First-principles data

According to PBE+D3(BJ), Hf3Se5Te (Cm) has an E_f of -1.24 eV/atom. According to HSE03, a neutral V_Te center (site 1 of 6) in a sheet of Bi3SbTe6 (20-atom cell) has a CBM depth below vacuum of 4.25 eV. According to LDA, a sheet of Mo3S4Se2 (Cm) (2 layers) (remark: doubtful) has a CBM depth below vacuum of 4.90 eV. At the HSE06@PBE level, the (110) surface of GeSiC2 (I-42d) (11.1 Å film, hydrogen-capped) shows an ionisation energy of 5.37 eV. At the PBE+D3(BJ) level, 3R-TaS2 shows an average DOS within approximately ±0.2 eV of the Fermi level of 0.729 states/eV per atom and a Fermi velocity averaged over the Fermi surface of 2.785 10⁵ m/s. According to PBE0, Rb3Cr2Cl9 (P63/mmc) has a theoretical maximum gap around the Fermi energy of 4.412 eV, a theoretical HOMO-LUMO gap of 4.412 eV and a maximum spin magnetic moment on a single atom of 2.732 μB. According to PBE, a N_O center (site 3 of 3) in Nb2O5 (Pbam) (1 in 20) (remark: doubtful: it includes the strain energy of another functional's geometry) has an energy of substitution of 4.61 eV. According to WC, TaMo3N4 (P-3m1) (remark: doubtful: it includes the strain energy of another functional's geometry) has an E_f of -0.93 eV/atom. At the PBE+D3 level, a nanosheet of Bi2S3 (R-3m) (2 layers) shows a theoretical minimum direct energy gap of 0.703 eV. When Bi2S3 (Pnma) is measured, the smallest direct gap is 1.7 eV (electrodeposited film). At the PBE level, an In_Bi center in MgBi (P-6m2) (under +1% of biaxial strain in the (0001) plane, 1 in 18) (remark: doubtful: it includes the strain energy of another functional's geometry) shows an energy of substitution of -0.24 eV. According to PBEsol, Ni3PdGe2Si2 (Pm) has a V/N of 13.2 A^3/atom. At the WC level, L12-ordered Fe3Pt(111) (4.2 Å film) shows an average DOS within approximately ±0.2 eV of the Fermi level of 1.267 states/eV per atom, a spin polarisation in the vicinity of the Fermi level of -61.58 % and a maximum spin magnetic moment on a single atom of 2.803 μB. According to PBE, a neutral S_Se center (next to 2 Hg and 2 Mg) in Mg3HgS2Se2 (Pmm2) (32-atom cell) has a mean outward displacement of first-shell atoms from the defect site of -0.090 Å and a largest displacement of a host atom of 0.108 Å. According to PBE, a neutral Ti_Sr center in cubic SrTiO3 (Pm-3m) (40-atom cell) (remark: doubtful) has a total spin moment per cell of 1.978 μB. According to PBE+rVV10L, a neutral H_i center in ordered Ga0.5In0.5N (P3m1) (36-atom cell) has a theoretical maximum gap around the Fermi energy of 0.254 eV and a theoretical HOMO-LUMO gap of 0.000 eV. When Ga0.5In0.5N (alloy, wurtzite, P63mc) is measured, the band gap is 1.75 eV (film, 295 K, optical absorption). According to r²SCAN, B4N2PAs (P3m1) has an average DOS within approximately ±0.2 eV of the Fermi level of 0.049 states/eV per atom. At the revPBE level, Zn substituting for Au in SrAuSi3 (I4mm) (1 in 5) shows an average DOS within approximately ±0.4 eV of the Fermi level of 0.260 states/eV per atom. According to PBE, ZrMoN2(11-20) (P-6m2) (5.5 Å film) has an average nearest-neighbor distance of 2.096 Å, a separation of the film's two opposite outermost atomic planes of 4.324 Å and a closest atom–atom distance of 2.022 Å. According to HSE06, InGaAl4N6 (P3m1) has a theoretical maximum gap around the Fermi energy of 2.403 eV and a theoretical HOMO-LUMO gap of 2.403 eV. At the PBEsol level, a neutral Al interstitial in zinc-blende AlAs (F-43m) (54-atom cell, Al-rich) (remark: doubtful) shows a defect formation enthalpy ΔH_f of 3.15 eV. At the PBE level, Pt2Si3(0001) (P63/mmc) (6.0 Å film) shows an E_vac − E_F of 4.26 eV. According to PBEsol, the (010) surface of CoNiGeSi (Pmc21) (17.8 Å film) has an average DOS within approximately ±0.2 eV of the Fermi level of 0.378 states/eV per atom. According to LDA, a nanosheet of Ti2CTe2 (I4/mmm) (1 layer) has an average DOS within approximately ±0.2 eV of the Fermi level of 1.121 states/eV per atom. According to r²SCAN, ScGa3C3(11-20) (P-6m2) (3.4 Å film) has an average DOS within approximately ±0.2 eV of the Fermi level of 0.453 states/eV per atom.